Simulation summary

Calculations on Nd$_{3}$Th$_{8}$ in R$\bar{3}$m with r²SCAN yield a V/N of 33 Å3/atom.
With r2SCAN+D4, we obtain for the (001) surface of C6O3N6 in P21 an E$_{vac}$ − E$_{VBM}$ of 7.8 eV.
Calculations on As$_{2}$N$_{2}$Th$_{3}$ in R$\bar{3}$m with r²SCAN yield a formation energy per atom of -1.8 eV per atom.
Calculations on two-layer pseudowollastonite (calcium metasilicate) with r²SCAN yield a modulus of rigidity (G) of 51 GPa and a modulus of elasticity of 129 GPa.
With r2SCANh, we obtain for GeO$_{4}$Sn in P$\bar{4}$2$_{1}$m a calculated E$_{g}$^dir of 2.93 eV, a density ρ of 6.71 g/cm3 and an energy relative to competing phases of 42 meV per atom.
Calculations on an Ag$_{9}$Al$_{2}$Ca(301) slab in I4$_{1}$/amd with r²SCAN yield a surface formation energy of 1.0 J/m².
Calculations on the (012) surface of KCuSe2 in Pmmm with r2SCAN+rVV10 yield a work function of 4.5 eV.
Calculations on F$_{6}$PbZn$_{2}$ in P$\bar{3}$1m with r²SCAN yield a density ρ of 5.79 g/cm3, an energy relative to competing phases of 10 meV per atom and an atomization energy per atom of 3.80 eV per atom.
With r2SCAN+rVV10, we obtain for the (101) surface of Cs4InI5 in P4 a surface formation energy of 0.3 J/m².
With r2SCAN+rVV10, we obtain for RuTe$_{3}$V in P2$_{1}$/m (remark: the magnetic order is undecided) a largest site-resolved magnetic moment of 0.30 Bohr magnetons, a saturation magnetisation μ_0M_s of 0.00 T, an absolute spin polarisation at the Fermi level of 0.00 % and an energy change from FM to the most stable non-FM ordering of -0.9 meV per magnetic atom.
With r²SCAN, we obtain for Co$_{17}$Hf$_{2}$ in R$\bar{3}$m a largest site-resolved magnetic moment of 1.91 Bohr magnetons, a saturation magnetisation μ_0M_s of 1.42 T, an absolute spin polarisation at the Fermi level of 50 % and an energy change from FM to the most stable non-FM ordering of 182 meV per magnetic atom.
With r²SCAN, we obtain for GaLaNi in P2$_{1}$/c a calculated electronic band gap of 0.0 eV.
Calculations on Al$_{5}$LaNi$_{2}$ in Immm with r²SCAN yield a formation energy per atom of -0.6 eV per atom.
With r2SCAN+rVV10, we obtain for Ag$_{3}$Bi$_{2}$Na$_{3}$ in R$\bar{3}$m a bulk modulus of 29 GPa.
Calculations on O$_{12}$V$_{2}$Y$_{5}$ in P$\bar{1}$ with r2SCAN+U yield a bulk modulus of 159 GPa.
With r2SCAN+DMFT at 600 K, paramagnetic, we obtain for olivine GeMn$_{2}$S$_{4}$ a largest equal-time local moment ⟨m_z²⟩^(1/2) from dynamical mean-field theory (DMFT) of 4.79 Bohr magnetons, a largest screened local moment along one axis from paramagnetic DMFT of 4.77 Bohr magnetons and a paramagnetic DFT+DMFT gap of 1.65 eV.
Calculations on alpha-titanium silicon carbide with r²SCAN yield a V/N of 12 Å3/atom. Experimentally, it has a volume of 11.89 Å³/atom (diffraction).
Calculations on In$_{2}$S$_{2}$Te in I4$_{1}$md with HSE yield a calculated electronic band gap of 2.5 eV.
Calculations on a CoGaRu(21$\bar{3}$0) slab in P6$_{3}$/mmc with r²SCAN yield a surface formation energy of 1.8 J/m².
With the relaxation of a second structure type (r2SCAN+rVV10), we obtain for Al$_{2}$GeTe in I$\bar{4}$2d a ΔE$_{g}$ (DFT) for the transition to the α-NaFeO$_{2}$-type phase of -1.30 eV and a ΔV/V$_{0}$ (original phase → α-NaFeO$_{2}$ type) of -20.6 %.
With r2SCAN+rVV10, we obtain for Rb2Pb2O3 in I213 a V/N of 23 Å3/atom.
With r²SCAN, we obtain for hafnium triselenide in P2$_{1}$/m a density ρ of 7.02 g/cm3 and an atomization energy per atom of 4.65 eV per atom.
With r²SCAN, we obtain for NbMoO4 in Cmmm a net magnetic moment μ of 0.0 Bohr magnetons per atom.
With r²SCAN, we obtain for Al$_{4}$BaO$_{8}$Sr in Imm2 a V/N of 14 Å3/atom.
Calculations on SSe$_{3}$Sn$_{3}$ in P2$_{1}$/m with r²SCAN yield a weight loss as selenium in the first decomposition step of 6.3 %.
With HSE, we obtain for BYF in I222 a calculated E$_{g}$^dir of 8.74 eV.
With r²SCAN, we obtain for a Hf$_{3}$MoZn$_{2}$(132) slab in Cmmm a surface formation energy of 2.0 J/m².
With r²SCAN, we obtain for the (010) surface of CuPdS2 in Pmna a work function of 5.8 eV.
Calculations on MgZr2Ag in P4/mmm with r²SCAN (remark: the crystal is unstable) yield an energy liberated on incorporation of H$_{2}$ of 2.51 eV per molecule.
With r²SCAN, we obtain for spinel MgS$_{4}$Y$_{2}$ a modulus of rigidity (G) of 27 GPa and a modulus of elasticity of 71 GPa.
With HSE, we obtain for Na$_{2}$O$_{2}$Zn in P2$_{1}$/c a calculated E$_{g}$^dir of 3.12 eV.
With r2SCAN+rVV10, we obtain for a Se$_{2}$TlY(0001) slab in R$\bar{3}$m a surface formation energy of 0.3 J/m².